Compound  Space group  Method  Remark  Atomic volume [Å3/atom]  measured
Bi4UY3  Pm-3m, #221  r²SCAN  -  32.3  -
Ni4Ru8V3Ti  I4/mmm, #139  PET-OMat-S (machine-learned potential)  -  13.0  -
Rb3RhH6  Fm-3m  HSE  -  16.6  -
Cu2SeTe  I-42d, #122  rSCAN  -  22.4  -
Al10IrCuCo8  P2/m, #10  SevenNet-l3i5 (machine-learned potential)  -  12.0  -
CsUHfTe5  Pmma  r²SCAN  -  36.4  -
Ga3Co2Sc  Cmcm, #63  GGA-PBEsol  -  14.3  -
zinc blende ScN  -  r2SCAN0  -  14.4  ScN (Fm-3m): volume 10.94 Å³/atom (diffraction)
In3Rh2La3  P-62m, #189  SevenNet-0 (machine-learned potential)  -  26.1  -
CaSe2O5  C2/c, #15  HSE  -  16.6  CaSe2O5 (Pbca): volume 14.98 Å³/atom (diffraction)
SnGeTa2O6  C2, #5  MACE-MPA-0 (machine-learned potential)  -  17.1  -
Fe2VTiTa2  C2/m, #12  r²SCAN  -  14.1  -
Ni4Hf8AsP3  Cm, #8  HSE  -  16.4  -
TiIrAl2  I-4m2  r²SCAN  -  14.7  -
PtY2Si  Amm2, #38  PET-OMAD-S (machine-learned potential)  -  21.7  -
InAu4Ag  C2, #5  GGA-PBEsol  -  17.5  -
Au3Rb2CsSbAs  R3m, #160  HSE  -  33.8  -
wolframite-type WZnO4  -  PET-OMAD-S (machine-learned potential)  -  10.9  volume 11.07 Å³/atom (293 K, diffraction)
KOsOCl4  C2/m  rVV10  -  22.2  -
Ga3AlMg10Ca2  C2, #5  GGA-PBEsol  -  22.9  -
NiFeY10Te8  P4/m, #83  HSE  -  28.2  -
InVO4  Cmcm  GGA-PBEsol  -  13.6  volume 13.53 Å³/atom (diffraction)
Co2PtAl3  P4/mmm  MACE-MPA-0 (machine-learned potential)  doubtful: it relaxed to a cell whose proportions differ from the given one's by over 8%  12.6  -
Bi3LiO4At2  Amm2, #38  r2SCAN+D3(BJ)  -  21.3  -
Zn2CdO3  Cc, #9  GGA-PBEsol  -  13.0  -
Al2Cu2S2TeSe  Pm, #6  PET-MAD-S 1.6 (machine-learned potential)  -  21.2  -
Co3Pd  Pm-3m  MACE-MPA-0 (machine-learned potential)  -  12.2  -
MgCN2  Pnma, #62  GGA-PBEsol  -  10.5  -
BiIn2Cu2Co2Sb  Pm, #6  r²SCAN  -  17.2  -
V4Ni3  P6/mmm  HISS+SOC  -  11.6  -
Sc6GeS5  C2/m, #12  GGA-PBEsol  -  17.6  -
TaSi  Pnma, #62  PET-OMAD-S (machine-learned potential)  -  15.0  -